PBEsol gives HfTa2V3N6 [P-6m2] a lowest optical phonon frequency at Γ (imaginary shown as negative) of 71.53 1/cm, a ρ_ab (phonon-limited, 300 K) of 23.56 μΩ·cm, an electron-phonon coupling constant λ of 0.280 and an electron mean free path at room temperature of 6.534 nm. HSE06 predicts that Ta4C2PS [P-6m2] has an average DOS within approximately ±0.2 eV of the Fermi level of 0.278 states/eV per atom. r2SCAN+SOC predicts that ordered TiSi0.5Ge0.5 [P2/m, #10] has an average DOS within approximately ±0.2 eV of the Fermi level of 0.521 states/eV per atom. In the lab, BeSe (F-43m) shows a highest zone-centre phonon of 501 cm⁻¹ (film, Raman scattering). LDA predicts that B3 BeSe (biaxially strained by +1% in the (001) plane) (remark: without LO-TO splitting) has an ω_max(Γ) of 514 1/cm.